We ran DFT-PBE on CdLi$_2$S$_4$Si [No. 82] and found that its bulk elastic modulus is 40 GPa.

When InO$_7$ScSi$_2$ [No. 5] (+2.25% [010]/[001] shear strain) is calculated with DFT-PBEsol, the average nearest-neighbor distance ⟨d$_{NN}$⟩ is 1.718 Å, the min. O–1NN distance is 1.621 Å and the d$_{max}$ from O to its first coordination shell is 1.649 Å.

We ran DFT-PBE on Cu$_3$Ni$_3$Sn$_2$ [No. 166] (P = 5 GPa) and found that its density of electronic states g(E) within roughly 0.2 eV on either side of the Fermi level is 0.416 states/eV per atom.

We ran DFT-PBEsol on CHfNZr [No. 123] and found that its volume per atom is 12.0 Å^3/atom.

When SeTe$_7$V$_2$W$_2$ [No. 6] (same cell size and shape as W$_2$Mo$_2$SeTe$_7$) is calculated with optB88-vdW, the density of electronic states g(E) within roughly 0.4 eV on either side of the Fermi level is 0.553 states/eV per atom.

We ran PET-MAD-S 1.6 (machine-learned potential) on IMgS$_2$Sc [No. 119] (-1.5% isotropic strain within the (001) plane) and found that its strain energy is 2.278 meV atom⁻¹ and its mean in-plane stress (negative in compression) is -0.931 GPa.

When HfWTi2Si4 [Pm] (+1% uniaxial strain along [010]) is calculated with DFT-PBEsol, the lattice constant a is 4.982 Å, the unit-cell parameter b is 3.740 Å, the unit-cell edge length c is 6.406 Å, the crystal density is 7.936 g/cc, the average nearest-neighbor distance ⟨d$_{NN}$⟩ is 2.490 Å and the min. Si–1NN distance is 2.405 Å.

When Ge$_2$PbTe$_3$ [No. 164] (-0.5% isotropic strain within the (0001) plane) is calculated with WC, the computed direct band gap is 0.499 eV.

We ran DFT (LDA) on F$_3$In [No. 221] and found that its volume per atom is 17.1 Å^3/atom. In the lab, F3In (R-3c) shows a volume of 15.19 Å³/atom (diffraction).

We ran DFT (LDA) on HfSi$_4$Ta$_2$Zr [No. 25] (+1% isotropic strain within the (001) plane) and found that its volume per atom is 16.4 Å^3/atom.

We ran PBE+D3(BJ) on MoNbS$_8$W$_2$ [No. 156] (P = 1 GPa) (remark: doubtful) and found that its density of electronic states g(E) within roughly 0.4 eV on either side of the Fermi level is 0.186 states/eV per atom.

When Ga$_3$O$_6$Sc [No. 146] is calculated with SevenNet-l3i5 (machine-learned potential), the formation enthalpy is -2.22 eV/atom.

We ran HSEsol on O$_8$SiSn$_2$Ti [No. 156] (P = 3 GPa) and found that its computed E$_g$ is 5.08 eV.

When LuNbO4 [P-4m2] (at 10 GPa) is calculated with DFT-PBEsol, the volume per atom is 10.3 Å^3/atom.

We ran DFT (r2SCAN) on L12 Au$_3$Pt [No. 221] (-1% uniaxial strain parallel to [111]) and found that its volume per atom is 16.9 Å^3/atom.

We ran HSE06@PBE on GaInSe$_2$ [No. 160] (+2% isotropic strain within the (0001) plane) (remark: doubtful: a single step from semilocal orbitals may not be sound here) and found that its computed E$_g$ is 0.00 eV.

We ran DFT-PBEsol on AgGaTe$_2$ [No. 39] and found that its volume per atom is 29.9 Å^3/atom. Measurements on AgGaTe2 (I-42d) find a volume of 29.51 Å³/atom (diffraction).

We ran LAK on Fe2CoAl [P4/mmm] (+4.5% shear strain between [110] and [001]) and found that its density of electronic states g(E) within roughly 0.2 eV on either side of the Fermi level is 0.753 states/eV per atom, its mean Fermi velocity ⟨v$_F$⟩ is 3.015 10⁵ m/s, its spin polarization near the Fermi level is -63.31 % and its largest atomic spin magnetic moment is 2.627 μB.

We ran DFT (r2SCAN) on HfO$_4$Ti [No. 47] (+2.25% [001]/[100] shear strain) and found that its computed E$_g$ is 2.28 eV. Experimentally, HfO4Ti (orthorhombic, Pbcn) has an optical gap of 3.42 eV (film, as deposited, indirect allowed transition, XPS Hf:Ti 0.48:0.52, optical absorption).

We ran DFT-PBEsol on O$_4$TaY [No. 119] and found that its lowest zone-center optical phonon frequency (negative if imaginary) is 10.59 cm^-1, its direction-averaged optical dielectric constant is 4.507, its isotropically averaged refractive index n(λ → ∞) is 2.123 and its double refraction (n$_e$ − n$_o$) is -0.115.

When Cr2SSe [P3m1] (on the lattice of Mn2SSe) is calculated with hybrid DFT (HSE06), the net magnetic moment μ is 2.00 μB/atom.

When TaNb3N4 [Pm] (+1% uniaxial strain along [010]) is calculated with DFT-PBE, the density of electronic states g(E) within roughly 0.2 eV on either side of the Fermi level is 0.294 states/eV per atom.

We ran PBE+D3(BJ) on MoSSe$_3$W [No. 156] (+2% isotropic strain within the (0001) plane) and found that its ε$_⊥$ (normal to the (0001) plane) is -0.743 %.

We ran WC on CsInO$_2$ [No. 194] (P = 16 GPa) and found that its hole effective mass m$_h$* harmonically averaged over directions is 1.021 m_0.